Calculated properties

Bi2Ti2O7 (space group Cc); r2SCANh; cell volume per atom: 12.9 A^3/atom
stolzite (PbWO4); r2SCAN; cell volume per atom: 15.1 A^3/atom [measured: volume = 14.81 Å³/atom (290 K, diffraction)]
PdAs2 (space group C2/c); HSEsol; cell volume per atom: 19.2 A^3/atom [measured: PdAs2 (Pa-3): volume = 17.87 Å³/atom (diffraction)]
Bi2FeCrO6 (space group R3); r2SCAN+U; cell volume per atom: 12.3 A^3/atom
HfTaW3C2 (space group I4mm); r2SCAN; cell volume per atom: 13.8 A^3/atom
RbGaSi7P2 (space group Pm); HSE06; cell volume per atom: 21.6 A^3/atom
Ta4Pd5Sn5 (space group I-4); r2SCAN; cell volume per atom: 21.2 A^3/atom
pyrochlore La2Ti2O7 (space group Fd-3m); HSE06; cell volume per atom: 12.8 A^3/atom [measured: La2Ti2O7 (P21): volume = 12.65 Å³/atom (diffraction)]